GFN1-xTB (tight binding) predicts that monoclinic ordered In0.75Al0.25N [Pm, No. 6] (-2.25% uniaxial strain along [010]) has a volume of 15.9 Å³ per atom.
DFT (PBE) predicts that B2 CoFe (at 5 GPa) has a volume of 11.2 Å³ per atom. In the lab, CoFe (Pm-3m) at ambient pressure shows a volume of 11.66 Å³/atom (diffraction).
DFT (PBEsol) predicts that tetragonal YAlO3 [I4/mcm, No. 140] has a lowest optical phonon at the zone centre (negative if imaginary) of -171.0 cm⁻¹ and a mean electronic relative permittivity of 4.369. As measured, YAlO3 (orthorhombic distorted perovskite (Pbnm), Pnma) has an electronic permittivity of 3.7 (single crystal, along c, 300 K, spectroscopic ellipsometry).
r2SCAN meta-GGA predicts that tetragonal NaAuRe2O8 [I-4, No. 82] (at 3 GPa) has a volume of 13.1 Å³ per atom.
DFT (PBEsol) predicts that orthorhombic ordered Ga0.5Al0.5BSb2 [Pmm2, No. 25] has a formation energy of 0.63 eV per atom.
DFT (PBEsol) gives monoclinic IrMn [C2/m, No. 12] (-0.75% biaxial strain in the (001) plane) a magnetic moment of 0.00 μB per atom.
DFT-LDA predicts that H4NF [P63mc] (+0.5% biaxial strain in the (0001) plane) has a lattice constant a of 4.363 Å, a lattice constant c of 6.990 Å, a density of 1.067 g/cm³, a mean distance to the nearest neighbour of 1.148 Å, a shortest distance from H to its first shell of neighbours of 1.059 Å and a longest distance from H to its first shell of neighbours of 1.060 Å. When unstrained H4NF (P63mc) is measured, a = 4.436, c = 7.158 Å (diffraction). When unstrained H4NF (hexagonal, P63mc) is measured, the density is 1.009 g/cm³.
HSE06@PBE predicts that perovskite BaSnO3 has a computed band gap of 2.00 eV. Experiment gives BaSnO3 (Pm-3m) a band gap of 3.17 eV (cubic perovskite, single crystal, 5 K, optical absorption).
DFT (PBEsol) gives cubic HfH2 a density of 11.75 g/cm³, a mean distance to the nearest neighbour of 2.023 Å, a lattice constant a of 4.672 Å and a mean distance from the Hf site to its 8 nearest neighbours of 2.023 Å. Experiment gives HfH2 (tetragonal, I4/mmm) a density of 11.37 g/cm³ (298 K).
PET-MAD-S 1.6 (machine-learned potential) predicts that trigonal PbGeC2 [P3m1, No. 156] has an elastic constant C44 of 73.26 GPa, a Poisson's ratio (Hill average) of 0.229, a longitudinal speed of sound in a polycrystal of 5.439 km/s, a transverse speed of sound in a polycrystal of 3.224 km/s and an elastic Debye temperature of 430.0 K.
PBE0@PBE predicts that rhombohedral ordered InGa0.5Al0.5S3 [R3, No. 146] has a computed smallest direct gap of 2.801 eV.
DFT (PBE) gives tetragonal BaTi3O6 [P4/mmm, No. 123] (at 3 GPa) a change in volume of -1.702 %.
DFT (PBEsol) predicts that Ca3AsI3 [Pm-3m] has a hole mass (harmonic mean over directions) of 0.311 m_e, a shear modulus (Hill average) of 20.49 GPa, a Young's modulus (Hill average) of 50.98 GPa, an elastic constant C11 of 79.17 GPa and an elastic constant C12 of 10.14 GPa.
DFT (PBEsol) gives monoclinic HfVN2F2 [Pm, No. 6] (+2.25% shear strain between [100] and [010]) a magnetic moment of 0.17 μB per atom.
DFT (PBE) gives tetragonal LiNa2SbI6 [P4/m, No. 83] a lowest optical phonon at the zone centre (negative if imaginary) of -70.37 cm⁻¹.
DFT (PBEsol) predicts that hexagonal ZnTe [P6_3mc, No. 186] has a bulk modulus of 51 GPa. In experiments on ZnTe (F-43m), the bulk modulus is 50.9 GPa.